GGA-PBE predicts that AlBNAs (space group No. 25) has an average DOS within approximately ±0.2 eV of the Fermi level of 0.213 states/eV per atom and an average v_F of 7.971 10⁵ m/s.
GGA-PBEsol gives Ag4SbAs (space group P4mm) (+3% uniaxial strain along [100]) an average DOS within approximately ±0.2 eV of the Fermi level of 0.415 states/eV per atom.
GGA-PBE predicts that ordered Cu3Sn0.5Ge0.5 (space group No. 25) (+1.6% [010] uniaxial strain) has an average DOS within approximately ±0.2 eV of the Fermi level of 0.262 states/eV per atom, a strain energy of 0.722 meV per atom and a uniaxial normal stress (compression negative) of 1.021 GPa.
PBEsol+SOC gives Ru2ThGe2 (space group No. 139) an average DOS within approximately ±0.2 eV of the Fermi level of 0.496 states/eV per atom.
r2SCAN+rVV10 gives Ni2YB2C (space group No. 139) an average DOS within approximately ±0.2 eV of the Fermi level of 0.442 states/eV per atom.
GGA-PBE gives L10 FePt (space group P4/mmm) (+1% biaxial strain in the (001) plane) an average DOS within approximately ±0.2 eV of the Fermi level of 0.698 states/eV per atom, an average v_F of 4.823 10⁵ m/s, a spin polarization around the Fermi energy of -44.76 %, a highest spin moment of any atom of 2.949 μB, a strain energy of 2.419 meV per atom and an average of the two in-plane principal stresses (tension taken as positive) of 2.502 GPa. Experimentally, FePt (P4/mmm) has an ordered moment of 2.8 μB (for Fe, by neutron diffraction, on a bulk sample).
r2SCAN+SOC predicts that PtGe (space group F-43m) has an average DOS within approximately ±0.2 eV of the Fermi level of 0.415 states/eV per atom and an average v_F of 9.318 10⁵ m/s.
r²SCAN gives FeO (space group No. 225) (initially in the B1 phase) an average DOS within approximately ±0.2 eV of the Fermi level of 0.638 states/eV per atom, a spin polarization around the Fermi energy of -99.63 % and a highest spin moment of any atom of 3.684 μB. In the lab, FeO (Fm-3m) shows an ordered moment of 4.03 μB (for Fe, for the composition Fe₀.₉₉O, at 8 K, by neutron diffraction, on a powder).